Calculated properties

Q: What does r²SCAN give for La2RhIn8 in P4/mmm?
A: The crystallographic density D<sub>x</sub> is 7.763 g/cm³, the mean nearest-neighbour (NN) spacing is 3.081 Å, the lattice parameter a is 4.726 Å, the lattice constant c is 12.44 Å and the average distance from the Rh site to its 8 nearest neighbors is 2.780 Å.
In experiments on La2RhIn8 (P4/mmm), a = 4.698, c = 12.344 Å (293 K, diffraction).

Task: estimate the GGA-PBEsol result for YHfZr3AlN2 in P3m1.
Answer: crystallographic density D<sub>x</sub> 7.105 g/cm³, mean nearest-neighbour (NN) spacing 2.456 Å, lattice parameter a 3.238 Å, lattice constant c 15.34 Å and average distance from the Y site to its 12 nearest neighbors 3.337 Å